{"formula": "Heusler Ni2MnSb", "sg": "Fm-3m", "xc": "r2SCAN", "largest atomic moment [μB]": 3.86, "magnetisation [T]": 0.92, "size of the spin polarisation at Fermi level [%]": 20, "experiment": "saturation moment per atom 0.8175 μB (low-temperature magnetization)"}
{"formula": "LaMnSiF", "sg": "P4/nmm", "xc": "r2SCAN", "density [g/cm³]": 5.48, "energy above competing phases [meV/atom]": 2, "cohesive energy [eV/atom]": 5.09, "states at Fermi level [per eV per atom]": 0.08}
{"formula": "K3MoO4F", "sg": "R3m", "xc": "r2SCAN", "strain at the best match to Si(111) that keeps its symmetry [%]": 3.1, "smallest cell that fits Si(111) within 2% [Å²]": 167, "strain at the best simple match to Si(111) that keeps its symmetry [%]": 3.1, "strain at the best simple match to Si(111) [%]": 3.1}
{"formula": "Li2HfO3 (lithium hafnium oxide)", "sg": "C2/m", "xc": "HSE06", "calculated band gap [eV]": 6.25}
{"formula": "LiF (lithium fluoride)", "sg": "R-3m", "xc": "HSE06", "calculated band gap [eV]": 11.51, "experiment": "LiF (rock salt, Fm-3m): band gap 13.7 eV (mostly low-temperature values)"}
{"formula": "Cs2RbMoO3F3", "sg": "R3m", "xc": "r2SCAN", "density [g/cm³]": 4.58, "energy above competing phases [meV/atom]": -25, "cohesive energy [eV/atom]": 4.58}
{"formula": "CuNi3O4 (copper nickel oxide)", "sg": "P4/mmm", "xc": "r2SCAN", "largest atomic moment [μB]": 1.57, "magnetisation [T]": 0.00, "size of the spin polarisation at Fermi level [%]": 0.0, "lead of parallel spins over the best other order [meV per magnetic atom]": -111.7}
{"formula": "BiFeO3", "sg": "P4mm", "xc": "r2SCAN+U", "density [g/cm³]": 7.83, "energy above competing phases [meV/atom]": 19, "experiment": "BiFeO3 (R3c): density 8.31 g/cm³ (polycrystal, pycnometer)"}